Computed values

formula & symmetry & case & method & remark & result & measured \\
\hline
cubic strontium titanium oxide & No. 221 & - & AM05 & - & volume 11.9 A^3/atom & volume 11.85 Å³/atom (diffraction) \\
GeSb2Se2Te2 & No. 160 & Li_{i}× defect, 28-atom supercell, elemental reference states & DFT (PBE) & doubtful: it includes the strain energy of another functional's geometry & formation energy E_f -0.76 eV & - \\
MgGe5O6 & No. 25 & - & r2SCAN+rVV10 & doubtful & c-axis length 4.535 Å & - \\
(11-20)-oriented Al4P2AsSb surface & No. 160 & 10.1 Å thick layer & DFT-LDA & - & VBM depth below vacuum 5.17 eV & - \\
6R-CaSi2 & R-3m & (11-20) surface, 3.8 Å film & DFT (PBEsol) & - & calculated band gap 0.00 eV & bulk CaSi2 (6-layer polytype, R-3m): band gap 0 eV (metallic, no gap) \\
Sb2Se3 & Pnma & sheet, 2 layers & PBEsol+D3 & - & cleavage energy Ecl 0.69 J/m2 & - \\
Sc2In2GaN5 & No. 160 & S_{N} defect (next to 3 In and 3 Sc), 1 in every 20 substituted & r2SCAN meta-GGA & - & calculated maximum bandgap in the neighbourhood of the Fermi energy 1.270 eV; calculated highest occupied to lowest unoccupied eigenvalue gap 0.000 eV & - \\
rock-salt RbBr & Fm-3m & neutral Br vacancy, 32-atom cell & r2SCAN meta-GGA & - & maximum site-projected spin moment 0.010 μ_B & - \\